DFT results

crystal	symmetry	case	theory	remark	result	measured
Sc6PAs5(010) surface	C2/m, monoclinic	11.4 Å thick film	SG4	doubtful: it includes the strain energy of another functional's geometry	surface energy per unit area 1.49 J m-2	-
ZrMoSi4C6	Pmm2, orthorhombic	V_Zr⁰, periodic cell with 48 atoms	DFT (r2SCAN)	-	N(E) within ~0.4 eV of EF 0.183 states/eV per atom	-
TiFe2Al5(100) surface	I4/mmm, tetragonal	5.9 Å thick film	hybrid DFT (HSE06)	-	N(E) within ~0.2 eV of EF 0.235 states/eV per atom; spin polarization around the Fermi energy 0.97 %; maximum spin magnetic moment on a single atom 2.988 μB	-
LaScPd2(110) surface	P4/mmm, tetragonal	7.2 Å thick film	DFT (r2SCAN)	-	surface energy per unit area 0.93 J m-2	-
NiAuSn4(101) surface	P4/mmm, tetragonal	14.9 Å thick film	hybrid DFT (HSE06)	doubtful: it includes the strain energy of another functional's geometry	surface energy per unit area 0.50 J m-2	-
Ti3ZnO	Cmcm	neutral Ti vacancy (site 1 of 2), 30-atom cell	DFT (r2SCAN)	-	greatest distance moved by any host atom 0.112 angstrom	-
PtNi6Zn2	C2/m	(100) surface, 3.8 Å film	DFT (r2SCAN)	-	net magnetization 0.55 Bohr magnetons per atom	-
Sn3Ge2Si7	Cm, monoclinic	V_Sn⁰ (next to 1 Ge, 1 Si and 2 Sn), supercell size: 36 atoms, reference: pure elements	hybrid DFT (HSE06)	doubtful: it includes the strain energy of another functional's geometry	defect formation energy 1.30 eV	-
MgCrF6(11-20) surface	P312, trigonal	12.0 Å thick film	hybrid DFT (HSE06)	-	calculated VBM–CBM gap 0.15 eV	-
Ca3Ir4Si4	I-42m, tetragonal	Co_Ir, 1/12 substitution	MACE-MPA-0 (machine-learned potential)	-	energy of substitution 0.76 eV	-
Ag4CoIr3Te8	R-3m, rhombohedral	-	DFT (r2SCAN)	doubtful: the cell and its end members may not have kept one structure	AgIrTe2–AgCoTe2 mixing energy (R-3m endmembers as reference) 6.819 meV per atom	-
CaIrNi	C2/m, monoclinic	V_Ni⁰, periodic cell with 36 atoms	DFT (PBEsol)	-	N(E) within ~0.4 eV of EF 0.726 states/eV per atom	-
K2SrZn2S4	C2/m, monoclinic	Sr_K⁰, periodic cell with 27 atoms	r2SCAN+rVV10	-	calculated max. energy gap near EF 2.522 eV; calculated E_LUMO − E_HOMO 0.000 eV	-
rhombohedral perovskite LaGaO3	-	-	CHGNet 0.3.0 (machine-learned potential)	-	cell volume per atom 12.2 Å^3/atom	volume 11.91 Å³/atom (diffraction)
Ba3Ag2Zn4(001) surface	C2/m, monoclinic	8.9 Å thick film	DFT (r2SCAN)	-	surface energy per unit area 0.52 J m-2	-
NaAg2Cl3(110) surface	I4/mmm, tetragonal	11.0 Å thick film	HISS	-	calculated VBM–CBM gap 3.91 eV	-